Simulation summary

[DFT (PBE)] In2NP (R3m): mean atomic volume = 20.9 Å^3/atom
[GLLB-SC] rock-salt CaSe (Fm-3m): calculated Eg = 3.97 eV [experiment: band gap 3.85 eV]
[DFT (PBEsol)] tetragonal O4SiSn (I-4), ε_[001] = -3.6%, uniaxial: lowest q = 0 optical phonon frequency ν_opt (minus sign if imaginary) = 122.6 1/cm
[DFT-LDA] Rh, pressure: 20 GPa: B0 = 419 GPa [experiment: Rh (Fm-3m) at ambient pressure: bulk modulus 270.4 GPa (measurement temperature between 1 and 300 K)]
[DFT (PBEsol)] tetragonal Al2AsP (P-4m2): calculated Eg = 1.10 eV
[DFT (PBEsol)] tetragonal InN2Sc (P-4m2) (remark: without LO-TO splitting): highest-frequency Γ mode without LO–TO splitting = 589 1/cm
[DFT (PBEsol)] CsCl-type AlRu, pressure: 3 GPa: B0 = 234 GPa [experiment: AlRu (Pm-3m) at ambient pressure: bulk modulus 208 GPa]
[SCAN] cubic AsCa3Cl3 (Pm-3m): mean atomic volume = 26.9 Å^3/atom
[DFT (PBEsol)] SrAlSiH (P3m1), -1.5% biaxial strain in the (0001) plane: elastic stiffness constant C33 = 64.91 GPa, elastic stiffness constant C44 = 46.10 GPa, E(ε) − E(0) = 4.841 meV per atom, average of the two in-plane principal stresses (tension taken as positive) = -2.754 GPa, Voigt-Reuss-Hill Poisson ratio ν_VRH = 0.203, longitudinal sound speed in the polycrystalline material = 6.033 km/s
[EAM (force field)] tetragonal AlZr (P4/mmm) (remark: doubtful: the cell and its end members may not have kept one structure): mixing energy relative to Zr and Al in the Fm-3m structure = 63.07 meV per atom
[DFT (PBEsol)] CsCl-type MgSc: mean atomic volume = 22.6 Å^3/atom
[RPBE] zinc-blende ZnSe (F-43m), +2% biaxial strain in the (111) plane: E(ε) − E(0) = 5.754 meV per atom, average of the two in-plane principal stresses (tension taken as positive) = 1.818 GPa